Computed values

According to LDA, yttrium orthoaluminate (YAlO3) [Imma] ((001)-plane biaxial strain: +2%, cell clamped out of plane) has a calculated smallest direct gap of 4.295 eV.
At the PET-OMat-S (machine-learned potential) level, Pb3S2Se [I4/mmm] (+1% biaxial strain in the (001) plane, other dimensions held) (remark: without LO-TO splitting) shows a top optical phonon of 178 cm⁻¹.
At the PBEsol level, HfZr3O8 [C222] shows a mean electron mass of 0.61 electron masses.
At the PBE level, α-Si3N4 [P31c] (+0.75% biaxial strain in the (0001) plane) (remark: doubtful) shows a hole mass (harmonic mean over directions) of 1.384 m_e.
At the PBEsol level, Mg2STe [R3m] (remark: without LO-TO splitting) shows a top optical phonon of 344 cm⁻¹.
According to PET-OMAD-S+D3(BJ) (machine-learned potential), the aluminum gallium nitride AlGaN2 [R-3m] has an energy of formation of -0.89 eV per atom.
According to PBE+D3(BJ), nevskite (bismuth monoselenide) (ε_biax = -0.8% in the (0001) plane) has a volume of 28.8 Å³ per atom. When unstrained BiSe (Fm-3m) is measured, the volume is 26.87 Å³/atom (diffraction).
According to MACE-MPA-0 (machine-learned potential), Na2Mn2AsBi [P4mm] has a shear modulus (Hill average) of 15.95 GPa, a Young's modulus (Hill average) of 39.59 GPa, an elastic constant C11 of 51.77 GPa, an elastic constant C12 of 4.97 GPa, an elastic constant C13 of 19.83 GPa and an elastic constant C33 of 36.40 GPa.